Calculated properties

SevenNet-0 (machine-learned potential) gives B2 AuZn an elastic constant C11 of 106.5 GPa, an elastic constant C12 of 112.1 GPa and an elastic constant C44 of 5.67 GPa. As measured, it has a C11 of 147.4 GPa (single crystal, experiment), a C12 of 133.9 GPa (single crystal, experiment) and a C44 of 54.52 GPa (single crystal, ultrasonic pulse echo).

r2SCAN gives AlB2 [P6/mmm] a volume of 8.4 Å³/atom.

PBEsol gives clausthalite (PbSe) a shear modulus (Hill average) of 30.35 GPa, a Young's modulus (Hill average) of 76.66 GPa, an elastic constant C11 of 138.6 GPa, an elastic constant C12 of 11.63 GPa, an elastic constant C44 of 17.59 GPa and a highest zone-centre vibration of the computed cell of 89.65 cm⁻¹. In experiments on PbSe (Fm-3m), the shear modulus is 25.3 GPa (rock salt, ultrasonic sound velocity), the Young's modulus is 64.3 GPa (polycrystal, PECS sintered, resonant ultrasound spectroscopy), the C11 is 123.7 GPa (300 K), the C12 is 19.3 GPa (rock salt, 298 K) and the C44 is 15.53 GPa (cubic, single crystal, 298 K).

PET-OMat-S (machine-learned potential) predicts that Ga2AlSb3 [I-4m2] has a lowest optical phonon at the zone centre (negative if imaginary) of 56.99 cm⁻¹, a mean lattice thermal conductivity at 300 K of 27.22 W/(m K), a lattice thermal conductivity across the c axis at 300 K of 29.83 W/(m K) and a mean lattice thermal conductivity at 300 K with a single isotope of each element of 27.65 W/(m K).